First-principles data

Crystal & Space group & Case & Theory & Remark & Result & measured \\
\hline
SrAu2Ga2 & P4/nmm & - & revTPSS & - & D(E) averaged from about 0.2 eV below to about 0.2 eV above EF 0.431 states/eV per atom & - \\
ScIn3AlN5 & Imm2, No. 44 & +3% biaxial strain in the (001) plane, other dimensions held & DSH & - & computed band gap 1.54 eV & - \\
Rh6PdCu & C2/m, No. 12 & +0.75% biaxial strain in the (001) plane & DFT-PBEsol & - & volume 13.5 Å3/atom & - \\
ZrMo2O8 & P-3m1, No. 164 & +1% uniaxial strain along [1-100] & rev-vdW-DF2 & - & volume 16.2 Å3/atom & unstrained ZrMo2O8 (C2/c): volume 13.00 Å³/atom (diffraction) \\
In4PAsSb2 & Ama2 & - & SCAN & - & computed band gap 0.00 eV & - \\
ZrICl & P-1, No. 2 & - & DFT (LDA) & - & hole effective mass (harmonic mean over directions) 0.923 m_e & - \\
Mg4YSe5 & I4/mmm, No. 139 & - & DFT-r2SCAN & - & D(E) averaged from about 0.2 eV below to about 0.2 eV above EF 0.198 states/eV per atom & - \\
Zr4PtSi4 & C2/m, No. 12 & - & AM05 & - & D(E) averaged from about 0.2 eV below to about 0.2 eV above EF 0.526 states/eV per atom & - \\
Mn3Sn2 & Pnma & -0.75% biaxial strain in the (001) plane & DFT-PBEsol & - & computed band gap 0.00 eV & - \\
Pt3Ni2CuAl6 & Cmmm, No. 65 & - & DFT-PBEsol & - & D(E) averaged from about 0.4 eV below to about 0.4 eV above EF 0.351 states/eV per atom & - \\
GaSb & Pa-3, No. 205 & -1.6% biaxial strain in the (111) plane & DFT-HSE06 & - & computed band gap 0.00 eV & unstrained GaSb (phase not stated): band gap 0.67 eV (near room temperature) \\
Mn2FeSn & P4/mmm, No. 123 & on the lattice of Mn2FeGe & PBEsol+SOC & - & magnetic moment per atom 1.38 Bohr magnetons per atom & unstrained Mn2FeSn (alloy, P63/mmc): saturation moment per atom 1.045 μB (5 K, neutron powder diffraction) \\
CoNi3Cu4 & Cmm2, No. 35 & - & DFT-PBEsol & - & polycrystalline longitudinal sound velocity 5.674 km/s; aggregate shear-wave velocity VS 2.891 km/s; elastic Debye temperature θD 436.0 K & - \\
Ta4Cr3C7 & R3, No. 146 & spins up-up-down & DFT-r2SCAN & doubtful & E − E(FM start) 32.45 meV per Cr atom & - \\
AuPb & P63/mmc & - & PET-OMat-S (machine-learned potential) & - & lowest zone-centre optic mode frequency (negative when imaginary) 32.40 cm-1 & - \\
Ba4CaO5 & I4/m, No. 87 & - & DFT-r2SCAN & - & E_form -2.79 eV/atom & - \\
In4B2P3As3 & P3m1, No. 156 & - & DFT-PBEsol & - & elastic modulus C44 28.87 GPa; Poisson's ratio νH in the Hill approximation 0.316; estimated Vickers hardness (empirical correlation) 4.493 GPa; polycrystalline longitudinal sound velocity 4.677 km/s; aggregate shear-wave velocity VS 2.425 km/s; elastic Debye temperature θD 289.1 K & - \\
Zn7CuO8 & P4/mmm, No. 123 & +2% biaxial strain in the (110) plane & SevenNet-l3i5 (machine-learned potential) & - & strain energy per atom 6.362 meV/atom; mean in-plane stress (negative in compression) 5.055 GPa & - \\
Ni4Ru3Al & Pmmm, No. 47 & - & MACE-MPA-0 (machine-learned potential) & - & lowest zone-centre optic mode frequency (negative when imaginary) 111.2 cm-1 & - \\
Pb3CdSe2Te2 & R-3m, No. 166 & - & GFN1-xTB (tight binding) & - & elastic modulus C44 34.64 GPa; Poisson's ratio νH in the Hill approximation 0.354; polycrystalline longitudinal sound velocity 3.464 km/s; aggregate shear-wave velocity VS 1.648 km/s; elastic Debye temperature θD 182.4 K & - \\
ZrSe3 & P21/m & +0.8% uniaxial strain along [001] & GFN1-xTB (tight binding) & doubtful: it relaxed to a cell whose proportions differ from the given one's by over 8% & strain energy per atom 0.207 meV/atom; uniaxial stress (+ tensile, − compressive) 0.354 GPa & - \\
chalcopyrite AgInSe2 & - & +2.4% uniaxial strain along [001], other dimensions held & GW (G₀W₀@HSE06) & - & computed band gap 0.98 eV & unstrained AgInSe2 (chalcopyrite, I-42d): band gap 1.24 eV (300 K) \\
C6H2B2Br2Se4 & P-1 & on the lattice of C6H2B2Cl2Se4 & r2SCAN+D3(BJ) & - & electron band mass 1.43 m_e & - \\
Mo3WS12 & Cm, No. 8 & - & r2SCAN+rVV10 & - & hole effective mass (harmonic mean over directions) 0.791 m_e; median photon energy of the optical transitions 3.247 eV & - \\
Ti2Nb4Ni9 & Cm, No. 8 & - & MACE-MPA-0 (machine-learned potential) & - & volume 13.5 Å3/atom & - \\
Ta3NbO10 & Cm, No. 8 & at 8 GPa & optB88-vdW & doubtful: the cell's symmetry or starting geometry may have kept it from a lower structure & electron band mass 1.26 m_e & - \\
TlNaBi2Ti4O12 & Amm2 & - & DFT-r2SCAN & doubtful & hole effective mass (harmonic mean over directions) 1.247 m_e & - \\
Y3Pd2In7 & R-3m, No. 166 & - & DFT-r2SCAN & - & volume 23.2 Å3/atom & - \\
hexagonal CsNiF3 & - & spins ferromagnetic & MGGAC & - & maximum atom-resolved spin moment 1.762 μ_B & CsNiF3 (P63/mmc): ordered moment 2.26 μB (for Ni, neutron diffraction) \\
Mg3Al2O6 & R3m, No. 160 & - & MACE-MPA-0 (machine-learned potential) & - & E_form -2.85 eV/atom & - \\
Ti5Co4Ag & P4/mmm, No. 123 & - & DFT-PBEsol & - & crystal density 7.179 g/cm3; average nearest-neighbor distance 2.569 angstrom; lattice parameter a 2.897 angstrom; length of lattice vector c 16.06 angstrom; mean distance d_avg of the 12 nearest atoms from the Ag site 2.882 angstrom & - \\
YSc4N5 & R-3m, No. 166 & -1% uniaxial strain along [1-100] & DFT-r2SCAN & - & ⟨ε⊥⟩ 0.200 % & - \\